When tetragonal diplatinum silicide is calculated with RPBE, the volume is 16.0 Å³ per atom. As measured, Pt2Si (I4/mmm) has a volume of 15.49 Å³/atom (diffraction). When AuPd2In (space group P-3m1) is calculated with DFT-PBE, the volume is 17.7 Å³ per atom. We ran PBE+D3(BJ) on bcc tin and found that its volume is 26.2 Å³ per atom. Experiment gives Sn (I41/amd) a volume of 27.06 Å³/atom (298 K, diffraction). We ran MACE-MPA-0 (machine-learned potential) on ZrW2 (space group Fd-3m) (-1% biaxial strain in the (110) plane) and found that its volume is 18.6 Å³ per atom. In experiments on unstrained ZrW2 (Fd-3m), the volume is 18.40 Å³/atom (diffraction). We ran DFT-PBE on zinc-blende GaP (space group F-43m) (at 4 GPa) and found that its volume is 20.0 Å³ per atom. In experiments on GaP (F-43m) at ambient pressure, the volume is 20.24 Å³/atom (diffraction). We ran PET-OMAD-S (machine-learned potential) on cubic gallium antimonide and found that its volume is 28.5 Å³ per atom. When RuIrAgMo (space group P3m1) is calculated with DFT-r2SCAN, the volume is 15.1 Å³ per atom. When sodium (Na) (space group Im-3m) is calculated with DFT-PBEsol, the volume is 36.4 Å³ per atom. In the lab, it shows a volume of 39.49 Å³/atom (293 K, diffraction). We ran DFT-PBEsol on In4P3Bi (space group P-43m) and found that its volume is 28.2 Å³ per atom. When TaNbMo2 (space group P4/mmm) is calculated with DFT-PBEsol, the volume is 16.3 Å³ per atom. When PbHgO2 (space group R-3m) is calculated with DFT-PBE, the volume is 22.1 Å³ per atom. When zinc-blende gallium arsenide (space group F-43m) is calculated with PET-MAD-S 1.6 (machine-learned potential), the volume is 22.8 Å³ per atom. In the lab, GaAs (F-43m) shows a volume of 22.59 Å³/atom (diffraction). When antifluorite potassium telluride is calculated with PET-OMAD-S (machine-learned potential), the volume is 44.2 Å³ per atom. In experiments on K2Te (Fm-3m), the volume is 45.15 Å³/atom (diffraction). When Li2ICl (space group P4/mmm) is calculated with DFT-r2SCAN, the volume is 22.5 Å³ per atom. When Mg4PbSi (space group P4/mmm) is calculated with DFT (LDA), the volume is 22.8 Å³ per atom. We ran DFT-r2SCAN on fluorite-type PtSn2 and found that its volume is 22.7 Å³ per atom. As measured, it has a volume of 22.25 Å³/atom (diffraction).